According to DFT-PBE, GeSiN2O [P21] has a computed bandgap of 3.6 eV.
According to HSE03, a sheet of ordered Sn0.5Ge0.5Se0.25S1.75 has a computed bandgap of 1.4 eV.
According to DFT-PBE, TaWS4 [C2/m] has a computed bandgap of 0.0 eV.
Measurements on bulk ZrO2 (P21/c) find a band gap of 5.5 eV. According to HSE06@PBE, the (001) surface of monoclinic ZrO2 [P21/c] (5.3 Å film) has a computed bandgap of 5.8 eV.